Simulation summary

crystal & space group & case & functional & remark & result & observed \\
\hline
stannite Cu$_{2}$CdSnTe$_{4}$ & - & - & HSE06 & - & computed minimum direct energy gap 0.740 eV & - \\
In2Al2AsP3 & P3m1 & - & LC-ωPBE & - & average volume per atom 22.7 Å^3/atom & - \\
KGeO$_{6}$I & P312 & under uniaxial strain of -1.2% in the [1$\bar{1}$00] direction & OFR2 & - & average volume per atom 14.6 Å^3/atom & - \\
Mg$_{2}$AgGaSe$_{4}$ & I$\bar{4}$2m & under +3.38% shear between [100] and [001] & LDA & - & strain-induced change in total energy 2.195 meV atom⁻¹; shear stress component 0.807 GPa & - \\
HgF & I4/mmm & - & vdW-DF2 & - & average volume per atom 20.3 Å^3/atom & volume 18.25 Å³/atom (diffraction) \\
TiSTe & P$\bar{3}$m1 & ε$_{biax}$ = -3% in the (0001) plane & HSEsol & - & density of electronic states g(E) within roughly 0.2 eV on either side of the Fermi level 0.329 states/eV per atom & - \\
MgTaCu2 & Pmmm & - & HSE03+SOC & - & average volume per atom 15.2 Å^3/atom & - \\
La$_{2}$Ni$_{3}$Ge & P$\bar{6}$m2 & - & GGA-PBEsol & - & compression modulus 97 GPa & - \\
GeO$_{2}$ & I$\bar{4}$m2 & - & r2SCAN+D3(BJ) & - & min. optical phonon freq. at Γ (imag. as negative) 13.74 cm^-1; average ε$_{∞}$ 2.521; static refractive index n(0) averaged over directions 1.588; extraordinary minus ordinary refractive index -0.004 & GeO2 (P42/mnm): electronic permittivity 4.1 (in the basal plane); GeO2 (amorphous): refractive index 1.607 (at 589 nm); GeO2 (hexagonal, P3121): size of the birefringence 0.04 \\
SnSTe & R-3m & - & vdW-DF-cx & doubtful: it includes the strain energy of another functional's geometry & formation energy from the elements -0.30 eV atom⁻¹ & - \\
SrPtNi & Imma & - & HSE06 & - & density of electronic states g(E) within roughly 0.4 eV on either side of the Fermi level 0.428 states/eV per atom & - \\
K2RuO2F & P-3m1 & - & PET-OMat-S (machine-learned potential) & - & G$_{Hill}$ 38.86 GPa; Young's modulus (Voigt–Reuss–Hill average) 100.2 GPa; C11 144.1 GPa; C12 59.77 GPa; C13 45.22 GPa; C33 129.5 GPa & - \\
Mn$_{3}$Co$_{4}$Pb & I4/mmm & - & LDA & - & density of electronic states g(E) within roughly 0.2 eV on either side of the Fermi level 0.753 states/eV per atom; spin polarization near the Fermi level 77.21 %; highest spin moment of any atom 3.114 Bohr magnetons & - \\
Nb$_{3}$SeTe$_{8}$ & C2/m & - & optB88-vdW & - & density of electronic states g(E) within roughly 0.4 eV on either side of the Fermi level 0.750 states/eV per atom & - \\
WRh$_{3}$ & P6$_{3}$/mmc & - & MVS & - & density of electronic states g(E) within roughly 0.2 eV on either side of the Fermi level 0.765 states/eV per atom & - \\
Ni$_{4}$PdPt$_{3}$ & I4/mmm & - & r²SCAN & - & min. optical phonon freq. at Γ (imag. as negative) 54.71 cm^-1 & - \\